tetragonal Pt₈Sn in I4/mmm, #139 was studied in PET-OMat-S (machine-learned potential), where its V/N equals 16.0 Å³/atom. Within r²SCAN, cubic NiZn₇ in Fm3̄m, #225 is found to have a V/N of 13.3 Å³/atom. orthorhombic SrCaCuO₂F₂ in Cmcm, #63 was studied in SevenNet-0 (machine-learned potential), where its V/N equals 13.9 Å³/atom. Experiment gives unstrained AgAlSe2 (I-42d) a volume of 23.83 Å³/atom (diffraction). Within GGA-PBEsol, chalcopyrite AgAlSe2 in I-42d (-1.6% uniaxial strain along [110]) is found to have a V/N of 24.0 Å³/atom. rhombohedral Pb₂La₂ZnW₂O₁₂ in R3̄, #148 was studied in CHGNet 0.3.0 (machine-learned potential), where its V/N equals 13.8 Å³/atom. monoclinic ordered Zr₀.₅Ti₁.₅Ni₂InSb in C2, #5 was studied in HSE06, where its V/N equals 17.5 Å³/atom. monoclinic Mg₄WTe₃O₁₆ in C2, #5 (-2% (001) biaxial strain) was studied in GGA-PBEsol, where its V/N equals 10.7 Å³/atom. tetragonal YScAl₂N₄ in I4̄m2, #119 was studied in GGA-PBEsol, where its V/N equals 10.9 Å³/atom. hexagonal Y₆FeBi₂ in P6̄2m, #189 was studied in r²SCAN, where its V/N equals 28.5 Å³/atom. Within GGA-PBEsol, orthorhombic Sr₂Fe₄GeP₃ in Amm2, #38 is found to have a V/N of 15.9 Å³/atom. Within GGA-PBEsol, ZrNbV2Ge2 in P4mm is found to have a V/N of 15.7 Å³/atom. Within LDA, trigonal ordered Al₀.₇₅Ga₀.₂₅N in P3m1, #156 is found to have a V/N of 10.4 Å³/atom.